First-principles data

| Crystal | Symmetry | Case | Functional | Remark | Result | experimental value |
|---|---|---|---|---|---|---|
| monoclinic C5H6O2 | P21/c, monoclinic | at a pressure of 3 GPa | HSE06+D3(BJ) | - | atomic volume 7.5 Å^3/atom | C5H6O2 (P21/c) at ambient pressure: volume 9.14 Å³/atom (163 K, diffraction) |
| BiCrI6 | C2 | - | r2SCAN+rVV10 | - | E_form -0.86 eV per atom | - |
| rhombohedral Y4Zn2Al intermetallic | R-3m, rhombohedral | same cell size and shape as Ca4Zn2Al | HSE06 | - | calculated bandgap energy 0.00 eV | - |
| cubic BaSrAgBi intermetallic | F-43m, cubic | - | GGA-PBEsol | - | E_form -0.64 eV per atom | - |
| monoclinic C2N4O4S3 | C2/c, monoclinic | - | r2SCAN+rVV10 | - | calculated bandgap energy 1.89 eV | - |
| monoclinic HfZrV4 intermetallic | Cm, monoclinic | - | HSE06 | - | DOS within ~0.4 eV of E_F 0.922 states/eV per atom | - |
| monoclinic CoTiRhSe4 (cobalt titanium rhodium selenide) | Cm, monoclinic | - | r²SCAN | - | atomic volume 18.7 Å^3/atom | - |
| trigonal BGa2In3P6 | P3m1, trigonal | same cell size and shape as In3Ga2BAs6 | r2SCAN0 | - | calculated bandgap energy 1.20 eV | - |
| orthorhombic PbAg2SnS4 (lead silver tin sulfide) | I222, orthorhombic | - | HSE06 | - | theoretical density 5.678 g cm⁻³; mean distance to the closest neighbouring atom 2.492 Å; cell length a 6.882 Å; unit-cell edge length b 7.553 Å; c-axis length 7.538 Å; average distance from the Pb site to its 4 nearest neighbors 3.033 Å | - |
| Hf3TaMn4 | P4/mmm | - | AM05 | doubtful: it includes the strain energy of another functional's geometry | E_form -0.19 eV per atom | - |
| monoclinic Cd5Hg2STe6 | Cm, monoclinic | - | r²SCAN | - | atomic volume 33.8 Å^3/atom | - |
| rhombohedral ZnIrCl6 (zinc iridium chloride) | R-3, rhombohedral | - | vdW-DF-C09 | doubtful: it includes the strain energy of another functional's geometry | E_form -0.89 eV per atom | - |
| orthorhombic Co3Ga intermetallic | Cmcm, orthorhombic | non-spin-polarized | LDA | - | atomic volume 10.4 Å^3/atom | - |
| Ti4CrC2N3 | I4mm | - | MACE-MPA-0 (machine-learned potential) | not the ground state | single-crystal elastic constant C44 143.6 GPa; ν_VRH 0.224; longitudinal sound speed in the polycrystalline material 9.478 km/s; polycrystalline transverse sound velocity 5.654 km/s; Debye characteristic temperature from elastic data 878.5 K | - |
| Nb2GaC MAX phase | P63/mmc | +0.5% uniaxial strain along [0001] | GGA-PBEsol | - | calculated bandgap energy 0.00 eV | - |
| CaIrGa6 | P4/mmm | - | MS-PBEl | - | DOS within ~0.2 eV of E_F 0.334 states/eV per atom | - |